{"compound": "scheelite LiYF₄", "method": "evGW0", "calculated band gap [eV]": 13.05, "measured": "band gap = 10.3 eV (scheelite, single crystal)"}
{"compound": "Cu₂AgSnP₇", "space_group": "P2₁/m, monoclinic", "method": "HSE06", "calculated band gap [eV]": 1.20}
{"compound": "MgSiTeO6", "space_group": "P42nm", "method": "HSE06", "calculated band gap [eV]": 3.77}
{"compound": "Ca₃Hg₃Sb₄", "space_group": "P2₁/m, monoclinic", "method": "HSE06", "calculated band gap [eV]": 0.00}
{"compound": "Sr2HgSn", "space_group": "Fm-3m", "method": "r2SCAN", "calculated band gap [eV]": 0.40}
{"compound": "InGa₃Se₄", "space_group": "P6₃mc, hexagonal", "method": "r²SCAN+rVV10", "calculated band gap [eV]": 1.15}
{"compound": "In₂Se₃", "space_group": "P6₃mc, hexagonal", "method": "DD-RSH-CAM with spin-orbit coupling", "calculated band gap [eV]": 0.89, "measured": "In2Se3 (alpha (3R), rhombohedral layered, R3m): band gap = 1.25 eV (300 K, scanning tunnelling spectroscopy)"}
{"compound": "SrY₂Te₄", "space_group": "P2/m, monoclinic", "method": "r²SCAN+rVV10", "calculated band gap [eV]": 0.99}
{"compound": "KYSnS₄", "space_group": "P1̄, triclinic", "system": "start: r²SCAN", "method": "GW (G₀W₀@r²SCAN)", "calculated band gap [eV]": 3.20}
{"compound": "Ag₃TaS₄", "space_group": "Pnma, orthorhombic", "method": "r²SCAN+rVV10", "calculated band gap [eV]": 1.28}
{"compound": "Sb₂TeS₂", "space_group": "R3̄m, rhombohedral", "method": "HSE06", "calculated band gap [eV]": 1.19}
{"compound": "Tl7Bi5", "space_group": "Cm", "method": "r²SCAN+rVV10", "calculated band gap [eV]": 0.00}
{"compound": "beta-B₂O₃", "space_group": "Cmc2₁, orthorhombic", "method": "HSE06", "calculated band gap [eV]": 10.64, "measured": "B2O3 (amorphous): optical gap = 7.2 eV (UV absorption edge)"}
{"compound": "AlSi₂C₂N", "space_group": "P3m1, trigonal", "method": "r²SCAN+rVV10", "calculated band gap [eV]": 1.22}
{"compound": "NOF₃", "space_group": "P6₃mc, hexagonal", "method": "HSE06", "calculated band gap [eV]": 7.59}
{"compound": "RhTe₂", "space_group": "R3̄m, rhombohedral", "method": "vdW-DF-cx", "calculated band gap [eV]": 0.00, "measured": "RhTe2 (pyrite type, Pa-3): band gap = 0 eV (a metal, no gap)"}
{"compound": "MgNi₃CoO₈", "space_group": "P1̄, triclinic", "method": "r²SCAN+U", "calculated band gap [eV]": 0.08}
{"compound": "ZnAs2", "space_group": "P21/c", "method": "HSE06", "calculated band gap [eV]": 0.94, "measured": "band gap = 0.92 eV"}
{"compound": "KTlTi₂V₂O₁₀", "space_group": "Pna2₁, orthorhombic", "method": "r²SCAN+U", "calculated band gap [eV]": 2.97}
{"compound": "BaSr₇Ga₄Nb₄O₂₄", "space_group": "P4̄, tetragonal", "method": "PBE0", "calculated band gap [eV]": 5.76}
{"compound": "ZnW₆O₁₂", "space_group": "R3̄, rhombohedral", "method": "r²SCANh", "calculated band gap [eV]": 2.07}
{"compound": "SrGe₄O₉", "space_group": "P321, trigonal", "method": "HSE06", "calculated band gap [eV]": 5.22}
{"compound": "CuAlS₂", "space_group": "Pna2₁, orthorhombic", "method": "r2SCAN", "calculated band gap [eV]": 2.39, "measured": "CuAlS2 (chalcopyrite, I-42d): band gap = 3.49 eV (direct)"}
{"compound": "GeS2", "space_group": "C2/c", "method": "DD-RSH-CAM with spin-orbit coupling", "calculated band gap [eV]": 3.42, "measured": "GeS2 (amorphous, glass): optical gap = 3.2 eV (approximate)"}